compound	symmetry	system	method	result	observed
beta-TeI	C2/m	-	r²SCAN+rVV10	density ρ 5.34 g cm⁻³; decomposition energy ΔEd (compound minus competing phases) 42 meV/atom; cohesive energy 2.03 eV/atom	density = 5.56 g/cm³ (β, single crystal, X-ray density, X-ray diffraction)
TlInS₂	#227	-	r²SCAN, of the electrons alone, at long wavelengths	n_max − n_min 0.000; optical refractive index 3.341	TlInS2 (C2/c): refractive index = 2.58 (at 1100 nm, in the basal plane, 300 K, reflection and transmission)
MgAgZn	#74	-	r2SCAN	total magnetic moment per atom 0.00 Bohr magnetons per atom	-
(NO₂)BrF₄	#12	-	r²SCAN+D4	theoretical energy band gap 1.99 eV	-
CaLa₄Ni₂N₃	#38	element: Ni	r2SCAN	avg. screening shift (Ni 2p3/2) -0.08 eV	-
ZnAl₃Sb₄	#215	-	PBEsol	constant-volume pressure rise per kelvin at 300 K from DFT-PBEsol 0.67 MPa/K	-
KNbMoO₆	#1	-	r2SCAN	optical permittivity ε_opt 4.33; lowest optic-mode frequency ω_opt,min 42 cm-1; maximum zone-center phonon frequency with LO-TO splitting 959 cm-1; max. principal BEC of Nb 11.26 e; greatest of the three principal refractive indices 2.13	-
LuRh2Sn	Fm-3m	-	r2SCAN	density ρ 11.91 g cm⁻³; decomposition energy ΔEd (compound minus competing phases) 14 meV/atom; cohesive energy 5.49 eV/atom; DOS at the Fermi level 0.50 per eV per atom	-
epsilon-Ni₃N	-	-	r2SCAN	total magnetic moment per atom 0.00 Bohr magnetons per atom	-
Na₂H(OH)	#160	-	r²SCAN, of the electrons alone, at long wavelengths	optical refractive index 1.532; n_max − n_min 0.044	-
Ba₂MgCl₆	#12	-	r²SCAN+rVV10	E_f -2.73 eV/atom	-
MgSb2O4	P42/mbc	-	HSE06	theoretical minimum direct band gap 3.42 eV	-
LiInH4	I41/a	-	an optimally tuned hybrid with spin-orbit coupling	theoretical energy band gap 4.92 eV	-
CaPd	#63	-	r2SCAN	total magnetic moment per atom 0.00 Bohr magnetons per atom	-
NaIF₄	#140	-	r²SCAN, of the electrons alone, at long wavelengths	optical refractive index 1.574; n_max − n_min 0.065	-
ScGaCl₄	#13	-	r²SCAN+D4	mean atomic volume 26.9 Å^3/atom	-
V2C	Pnnm	-	PBEsol	electrical resistivity due to phonon scattering at 300 K along the least resistive direction 27.04 μΩ cm; electrical resistivity anisotropy ratio (max/min) 1.25; phonon contribution to the electrical resistivity at 77 K (Ziman formula) 2.29 μΩ cm; phonon-limited temperature coefficient of resistivity α (300 K) 0.43 % per K; electron momentum relaxation time at 300 K (Drude model) 19.2 fs; DFT-PBEsol intraband plasma frequency 2.93 eV	-
Li3F2	P-3m1	-	PBE	E_f -2.29 eV/atom	-
NaAgF₂	#166	-	r²SCAN, with polar phonons by Feynman's polaron	electron large-polaron effective mass 1.775 mₑ	-
LiPtSb	#216	-	r2SCAN	mean atomic volume 19.3 Å^3/atom	-
ThBiSb	#129	-	anisotropic Eliashberg theory in PBEsol	critical temperature within the anisotropic Migdal–Eliashberg formalism 0.0 K	-
ZnAs	#216	-	r²SCAN+rVV10	transparency bandwidth above the lowest plasmon energy 0.00 eV; hyperbolic bandwidth 0.00 eV; CIELAB chroma 20; color coordinate L* 90; CIE a* -4; yellowness (b*) 20	-
AsF3	Pna21	-	r2SCAN	total magnetic moment per atom 0.00 Bohr magnetons per atom	-
LiSi5	P-3m1	-	r²SCAN+rVV10	density ρ 2.15 g cm⁻³; decomposition energy ΔEd (compound minus competing phases) 37 meV/atom; cohesive energy 4.32 eV/atom	-